DFT results

* wurtzite CdSe (P63mc): r²SCAN+D4 elastic tensor component C33 83.1 GPa, elastic tensor component C44 12.5 GPa, elastic tensor component C66 13.9 GPa; vs experimental value: C33 84.3 GPa, C44 13.17 GPa (single crystal, 298 K), C66 14.5 GPa (wurtzite)
* Cu3SbSe4 (I-42m): optB88-vdW elastic tensor component C33 74.9 GPa, elastic tensor component C44 25.7 GPa, elastic tensor component C66 23.7 GPa
* cubic ScF3: r²SCAN+D3 elastic tensor component C33 262 GPa, elastic tensor component C44 18.7 GPa, elastic tensor component C66 18.7 GPa
* villiaumite (NaF): LDA elastic tensor component C33 134 GPa, elastic tensor component C44 29.1 GPa, elastic tensor component C66 29.1 GPa; vs experimental value: C44 28.99 GPa (NaCl structure, single crystal, 4.2 K, adiabatic)
* zincblende BN: vdW-DF2 elastic tensor component C33 759 GPa, elastic tensor component C44 408 GPa, elastic tensor component C66 408 GPa; vs experimental value: C44 480 GPa
* hemimorphite (Zn4Si2O7(OH)2·H2O): MS2 elastic tensor component C33 120 GPa, elastic tensor component C44 16.8 GPa, elastic tensor component C66 22.1 GPa
* GdB6 (Pm-3m): vdW-DF2 elastic tensor component C33 436 GPa, elastic tensor component C44 57.9 GPa, elastic tensor component C66 57.9 GPa; vs experimental value: C44 42 GPa (single crystal, 200 K, ultrasonic)
* BiMn2O5 (Pbam): B3LYP elastic tensor component C33 271 GPa, elastic tensor component C44 75.0 GPa, elastic tensor component C66 68.2 GPa
* La2Zr2O7 (Fd-3m): BEEF-vdW elastic tensor component C33 258 GPa, elastic tensor component C44 84.0 GPa, elastic tensor component C66 84.0 GPa
* rutile NiF2 (P42/mnm): HSE06 elastic tensor component C33 218 GPa, elastic tensor component C44 45.3 GPa, elastic tensor component C66 97.8 GPa; vs experimental value: C33 220.8 GPa (300 K, ultrasonic pulse superposition), C44 46.5 GPa (300 K, ultrasonic pulse superposition), C66 99.4 GPa (300 K, ultrasonic pulse superposition)
* γ′-AlNi3 (Pm-3m): OFR2 elastic tensor component C33 283 GPa, elastic tensor component C44 149 GPa, elastic tensor component C66 149 GPa; vs experimental value: C44 125.8 GPa (cubic, single crystal)
* rutile FeF2 (P42/mnm): optB86b-vdW elastic tensor component C33 169 GPa, elastic tensor component C44 33.4 GPa, elastic tensor component C66 75.1 GPa; vs experimental value: C33 184 GPa (1.5 K)
* Na3Li(SO4)2·6H2O (R3c): HSEsol elastic tensor component C33 57.0 GPa, elastic tensor component C44 14.8 GPa, elastic tensor component C66 17.5 GPa
* alpha-Hf: r²SCANh elastic tensor component C33 212 GPa, elastic tensor component C44 70.9 GPa, elastic tensor component C66 67.6 GPa; vs experimental value: C33 196.9 GPa (single crystal, 300 K), C44 55.7 GPa (hcp, 298 K), C66 52 GPa (hcp, single crystal, 298 K, contains 4.1 mass% Zr)
* TlCl (Pm-3m): BLYP elastic tensor component C33 35.6 GPa, elastic tensor component C44 1.6 GPa, elastic tensor component C66 1.6 GPa; vs experimental value: C44 7.6 GPa (single crystal)
* cubic perovskite PbCsCl3: PBEsol elastic tensor component C33 58.5 GPa, elastic tensor component C44 4.8 GPa, elastic tensor component C66 4.8 GPa; vs experimental value: C44 5.04 GPa (by ultrasound)